DFT results

compound & space group & method & remark & highest Γ-point phonon frequency [cm-1] & experiment \\
\hline
scandium manganese germanide (ScMnGe) & P4/nmm & GGA-PBEsol & without LO-TO splitting & 288 & - \\
intermetallic Ba₃Sc₂Bi₄ & C2/m & PET-MAD-S 1.6+D3(BJ) (machine-learned potential) & without LO-TO splitting & 261 & - \\
YTaO4 & P21 & GGA-PBEsol & without LO-TO splitting & 786 & YTaO4 (C2/c): highest zone-centre phonon 825 cm⁻¹ (powder, Raman at room temperature) \\
lead bismuth oxide (Pb₇Bi₃O₂) & I4/mmm & r²SCAN & without LO-TO splitting & 225 & - \\
HfCu2Zn & P4/mmm & HSE & without LO-TO splitting & 174 & - \\
Ti2BAs & Cmcm & GGA-PBEsol & without LO-TO splitting & 574 & - \\
rubidium indium iodide (RbIn₃I₄) & Cmmm & GGA-PBEsol & without LO-TO splitting & 88 & - \\
intermetallic Ta₇Ru & Im-3m & GGA-PBEsol & without LO-TO splitting & 184 & - \\
InGaSeTe & P-6m2 & MACE-MPA-0+D3(BJ) (machine-learned potential) & without LO-TO splitting & 255 & - \\
potassium antimony hexafluoride & R-3 & HISS & without LO-TO splitting & 671 & - \\
magnesium lanthanum tantalum oxide (Mg₂LaTaO₆) & R-3 & GGA-PBEsol & without LO-TO splitting & 763 & - \\
tantalum zirconium carbide (TaZr₂C) & Cmmm & GGA-PBEsol & without LO-TO splitting & 698 & - \\
intermetallic Au₃Cu₄In₂ & C2/m & GGA-PBEsol & without LO-TO splitting & 184 & - \\
GdSb2O4Cl & P4/mmm & MACE-MPA-0 (machine-learned potential) & without LO-TO splitting & 527 & - \\
intermetallic Rh₂CuAl₄ & I4/mmm & GGA-PBEsol & without LO-TO splitting & 369 & - \\
SiHBr₃ & P6₃ & r²SCAN+D3(BJ) & without LO-TO splitting & 2317 & - \\
HgAg₂SiSTe₃ & Cm & r²SCAN & without LO-TO splitting & 521 & - \\
HfCo2P2 & P-3m1 & PET-OMat-S (machine-learned potential) & without LO-TO splitting & 407 & - \\
intermetallic ScTiNi & Pnma & HSE & without LO-TO splitting & 291 & - \\
HgGe₂O₅ & P-1 & MACE-MPA-0+D3(BJ) (machine-learned potential) & without LO-TO splitting & 783 & - \\
cesium silver iridium chloride (Cs₂AgIrCl₆) & Fm-3m & SevenNet-l3i5 (machine-learned potential) & without LO-TO splitting & 297 & - \\
titanium nickel telluride (Ti₃NiTe₆) & R-3 & PET-OMat-S (machine-learned potential) & without LO-TO splitting & 246 & - \\
Hf2Co3Ga & R-3m & MACE-MPA-0 (machine-learned potential) & without LO-TO splitting & 290 & - \\
intermetallic TaWNiAl₅ & Pmm2 & MACE-MPA-0 (machine-learned potential) & without LO-TO splitting & 386 & - \\
ordered Sc₀.₃₇₅Ga₀.₂₅Al₀.₃₇₅N & Cmm2 & PET-OMAD-S (machine-learned potential) & without LO-TO splitting & 735 & - \\
GaB₄AsSb₄ & R3m & PET-OMAD-S (machine-learned potential) & without LO-TO splitting & 614 & - \\
intermetallic RhNiAgTi₃ & Amm2 & MACE-MPA-0 (machine-learned potential) & without LO-TO splitting & 248 & - \\
intermetallic MnPt₂Co₃ & C2/m & MACE-MPA-0 (machine-learned potential) & without LO-TO splitting & 227 & - \\
Fe2NiAlC & P4/mmm & PET-OMat-S (machine-learned potential) & without LO-TO splitting & 667 & - \\
intermetallic NbW₄Mo & C2/m & MACE-MPA-0 (machine-learned potential) & without LO-TO splitting & 260 & - \\
intermetallic Cu₃IrGa₈ & Pm-3m & HSE & without LO-TO splitting & 217 & - \\
double perovskite barium calcium tungsten oxide & Fm-3m & GGA-PBEsol & without LO-TO splitting & 836 & highest zone-centre phonon 838 cm⁻¹ (powder, Raman) \\